First-principles data

* Sr₂RuCrO₆ (I4/m, no. 87): PBE+U highest spin magnetic moment among all atomic sites 2.850 Bohr magnetons
* La₂Pd₇Ni₂Sb₃ (Cmcm, no. 63): DFT-PBE highest spin magnetic moment among all atomic sites 0.000 Bohr magnetons
* SrMnBi2 (P4/nmm): DFT-PBEsol highest spin magnetic moment among all atomic sites 3.718 Bohr magnetons; vs expt.: SrMnBi2 (I4/mmm): ordered moment = 3.75 μB (for Mn, at 10 K, by neutron diffraction, on a single crystal)
* Ca₂Fe₅B₄ (Fmmm, no. 69): DFT-PBE highest spin magnetic moment among all atomic sites 1.770 Bohr magnetons
* NiVSbO₆ (Cc, no. 9): DFT-PBEsol (remark: not the ground state) highest spin magnetic moment among all atomic sites 1.441 Bohr magnetons
* Sr₅Cr₂BiO₁₀ (I4/mmm, no. 139): PBE+U highest spin magnetic moment among all atomic sites 2.520 Bohr magnetons
* Ca₂TiVO₆ (P4/mmm, no. 123), pressure: 4.5 GPa: DFT-HSE06 (remark: doubtful) highest spin magnetic moment among all atomic sites 0.768 Bohr magnetons
* MnCdCl₄, 2D sheet, with the lattice vectors of MgCdCl₄: DFT-HSE06 highest spin magnetic moment among all atomic sites 4.555 Bohr magnetons
* W₃FeCo₂C (Fd3̄m, no. 227): DFT-PBE highest spin magnetic moment among all atomic sites 1.950 Bohr magnetons
* MnSnTa₂O₈ (C2/m, no. 12), magnetic moments reversed on every other (110) plane: vdW-DF-cx highest spin magnetic moment among all atomic sites 4.491 Bohr magnetons, energy relative to the FM-initialized state -4.77 meV per Mn atom
* GdSeO₃Cl (Pnma, no. 62): PBE+U highest spin magnetic moment among all atomic sites 6.840 Bohr magnetons
* Mn4SeTe3 (Pmm2), +3.6% shear strain between [100] and [001]: rev-vdW-DF2 highest spin magnetic moment among all atomic sites 3.565 Bohr magnetons, strain-induced change in total energy 1.255 meV per atom, stress in shear 0.450 GPa
* CaCrCl₅ (C2/c, no. 15), ferromagnetic: RPBE+U highest spin magnetic moment among all atomic sites 3.032 Bohr magnetons
* GdZnGe (P6₃/mmc, no. 194): PBE+U highest spin magnetic moment among all atomic sites 6.930 Bohr magnetons
* Sc₂CoNbO₆ (C2/m, no. 12): optB88-vdW highest spin magnetic moment among all atomic sites 1.954 Bohr magnetons
* CaMnAsBi (I4/mmm, no. 139), +4.5% biaxial strain parallel to (001), zero out-of-plane strain: DFT-r2SCAN highest spin magnetic moment among all atomic sites 4.025 Bohr magnetons